Computed values

| Compound | Symmetry | System | Method | Volume [Å³/atom] | measured |
|---|---|---|---|---|---|
| Heusler GaMnCo2 | #225 | +3% uniaxial strain along [111] | LDA | 11.0 | - |
| GaSH | #187 | - | rSCAN | 11.9 | - |
| Li2TlGaTe4 (lithium thallium gallium telluride) | #82 | +1% uniaxial strain along [001] | PBEsol+D3(BJ) | 29.8 | - |
| Mo2RhCo intermetallic | #47 | +2.4% uniaxial strain along [001] | r2SCAN | 13.8 | - |
| B3 beryllium sulfide | - | -1.5% biaxial strain in the (110) plane | SevenNet-0+D3(BJ) (machine-learned potential) | 13.8 | - |
| In2GaBP4 | #6 | - | r2SCAN | 20.2 | - |
| Hg3Cd3Se2Te4 | #8 | -1.2% uniaxial strain along [010] | r2SCAN | 33.0 | - |
| 1T-tin disulfide | - | -1.6% biaxial strain in the (10-10) plane | r²SCAN+D3(BJ) | 22.4 | - |
| LaIr5Al2 intermetallic | #139 | - | PBEsol | 15.3 | - |
| Fe2CoGe | P4/mmm | +1% biaxial strain in the (100) plane | HISS | 13.6 | - |
| 2H-tungsten diselenide | - | - | PET-OMat-S+D3(BJ) (machine-learned potential) | 20.0 | volume = 20.26 Å³/atom (diffraction) |
| La3In2Si | P-3m1 | - | optPBE-vdW | 29.2 | - |
| MoPt intermetallic | #187 | - | PET-MAD-S 1.6 (machine-learned potential) | 15.3 | - |
| InGaPAs | Pmc21 | - | vdW-DF3-opt1 | 24.2 | - |
| hR24-WB3 | R-3m | - | TM | 9.1 | - |
| VNi | P21/m | - | r²SCAN+rVV10 | 11.5 | - |